Computed values

Formula & Symmetry & System & measured & Theory & Result \\
\hline
rhombohedral ZrTi$_6$N$_7$ & R$\bar{3}$m & - & - & PET-OMAD-S (machine-learned potential) & lowest optical phonon at the zone centre (negative if imaginary) 100.3 cm⁻¹ \\
CaF2-type NiSi$_2$ & - & external pressure of 4 GPa & - & PBE & lowest optical phonon at the zone centre (negative if imaginary) 313.3 cm⁻¹ \\
orthorhombic ordered Ge$_{0.25}$Si$_{0.75}$O$_2$ & Pmmm & - & - & PBE & lowest optical phonon at the zone centre (negative if imaginary) 190.2 cm⁻¹ \\
rhombohedral HfNBr & R$\bar{3}$m & cell parameters taken from HfNCl & - & PBE+D3(BJ) & lowest optical phonon at the zone centre (negative if imaginary) 92.46 cm⁻¹ \\
WS$_2$ & - & 2D form, biaxial in-plane strain ε = -1% & - & revPBE & lowest optical phonon at the zone centre (negative if imaginary) 286.6 cm⁻¹ \\
LaCl3 & P63/m & on the lattice of LaBr3 & - & PBE & lowest optical phonon at the zone centre (negative if imaginary) 46.33 cm⁻¹ \\
ZrTe$_2$ & - & 2D form & - & PBE & lowest optical phonon at the zone centre (negative if imaginary) 94.99 cm⁻¹ \\
trigonal CuAl$_5$ & P$\bar{3}$m1 & -3% uniaxial deformation along [0001] & - & EAM (force field) & lowest optical phonon at the zone centre (negative if imaginary) 26.81 cm⁻¹ \\
4H-SiC & - & -2.4% (0001) biaxial strain, out-of-plane dimension fixed & unstrained SiC (4-layer polytype, P63mc): electronic permittivity 6.56 (in the basal plane, long-wavelength limit of Cauchy fit to measured indices) & PBEsol & lowest optical phonon at the zone centre (negative if imaginary) 187.4 cm⁻¹; mean electronic relative permittivity 7.120 \\
orthorhombic Li$_2$GeO$_3$ & Cmc2$_1$ & biaxially strained by -0.5% in the (010) plane & - & rigid-ion Morse (force field) & lowest optical phonon at the zone centre (negative if imaginary) 130.7 cm⁻¹ \\
half-Heusler TiCoSb & - & - & - & PBEsol & lowest optical phonon at the zone centre (negative if imaginary) 238.6 cm⁻¹ \\
cristobalite-type BPO4 & I-4 & +2.25% biaxial strain in the (001) plane & - & PBEsol & lowest optical phonon at the zone centre (negative if imaginary) 212.8 cm⁻¹ \\
tetragonal HfVN$_2$ & P4/mmm & - & - & SevenNet-l3i5 (machine-learned potential) & lowest optical phonon at the zone centre (negative if imaginary) 108.4 cm⁻¹ \\
TaAsBr & - & 2D form & - & PBE & lowest optical phonon at the zone centre (negative if imaginary) 100.4 cm⁻¹ \\
bulk Janus 3R-MoSSe & - & - & - & SevenNet-l3i5+D3(BJ) (machine-learned potential) & lowest optical phonon at the zone centre (negative if imaginary) 172.3 cm⁻¹ \\
cubic NaScPd$_6$O$_8$ & Pm$\bar{3}$ & - & - & PBEsol & lowest optical phonon at the zone centre (negative if imaginary) 126.1 cm⁻¹ \\
tetragonal TiTaRu$_2$ & P4/mmm & external pressure of 2 GPa & - & r2SCAN & lowest optical phonon at the zone centre (negative if imaginary) 134.2 cm⁻¹ \\
orthorhombic MgGeAs$_2$ & Pna2$_1$ & - & - & PET-OMat-S (machine-learned potential) & lowest optical phonon at the zone centre (negative if imaginary) 51.27 cm⁻¹ \\
cubic BaZrO$_3$ & Pm$\bar{3}$m & +2.4% uniaxial deformation along [111] & - & PBEsol & lowest optical phonon at the zone centre (negative if imaginary) 78.98 cm⁻¹ \\
ordered Sn$_{0.5}$Ge$_{0.5}$Se$_2$ & - & 2D form, biaxial in-plane strain ε = -1.2% & - & PBE & lowest optical phonon at the zone centre (negative if imaginary) 67.06 cm⁻¹ \\
rhombohedral MoNbSi$_2$ & R$\bar{3}$m & - & - & PET-OMat-S (machine-learned potential) & lowest optical phonon at the zone centre (negative if imaginary) 59.58 cm⁻¹ \\
rutile-type RuO$_2$ & - & +1% [001] uniaxial strain, lateral dimensions fixed & - & optB88-vdW & lowest optical phonon at the zone centre (negative if imaginary) 169.8 cm⁻¹ \\
trigonal ordered Sn$_{0.2}$Si$_{0.8}$C & P3m1 & - & - & GFN1-xTB (tight binding) & lowest optical phonon at the zone centre (negative if imaginary) 88.08 cm⁻¹ \\
CuPt-ordered InP$_{0.5}$As$_{0.5}$ & - & biaxially strained by +1.5% in the (0001) plane & - & PET-OMAD-S+D3(BJ) (machine-learned potential) & lowest optical phonon at the zone centre (negative if imaginary) 44.56 cm⁻¹ \\